Simulation summary

With harmonic phonons (r2SCAN+U, with PBEsol+U's Born charges), we obtain for pyrophanite (MnTiO3) (R-3) a lowest optical phonon at Γ (negative if imaginary) by r2SCAN+U of 164 cm⁻¹, a highest phonon at Γ without the LO shift by r2SCAN+U of 676 cm⁻¹, a lowest phonon among the waves that double the cell (negative if imaginary) by r2SCAN+U of 105 cm⁻¹, a most imaginary phonon (negative, or 0 if there is none) by r2SCAN+U of 0 cm⁻¹, a top of the phonon spectrum by r2SCAN+U of 734 cm⁻¹ and a mean phonon frequency by r2SCAN+U of 359 cm⁻¹. Experiment gives it a highest zone-centre phonon of 684 cm⁻¹ (ilmenite, ceramic, 300 K, Raman spectroscopy).

With harmonic phonons (r2SCAN+U, with PBEsol+U's Born charges), we obtain for MnVO3-II a lowest optical phonon at Γ (negative if imaginary) by r2SCAN+U of 85 cm⁻¹, a highest phonon at Γ without the LO shift by r2SCAN+U of 742 cm⁻¹, a lowest phonon among the waves that double the cell (negative if imaginary) by r2SCAN+U of 80 cm⁻¹, a most imaginary phonon (negative, or 0 if there is none) by r2SCAN+U of 0 cm⁻¹, a top of the phonon spectrum by r2SCAN+U of 745 cm⁻¹ and a mean phonon frequency by r2SCAN+U of 345 cm⁻¹.

Calculations on monoclinic WO2F (No. 15) with harmonic phonons (r2SCAN+U, with PBEsol+U's Born charges) yield a lowest optical phonon at Γ (negative if imaginary) by r2SCAN+U of 21 cm⁻¹, a highest phonon at Γ without the LO shift by r2SCAN+U of 937 cm⁻¹, a lowest phonon among the waves that double the cell (negative if imaginary) by r2SCAN+U of 27 cm⁻¹, a most imaginary phonon (negative, or 0 if there is none) by r2SCAN+U of 0 cm⁻¹, a top of the phonon spectrum by r2SCAN+U of 938 cm⁻¹ and a mean phonon frequency by r2SCAN+U of 350 cm⁻¹.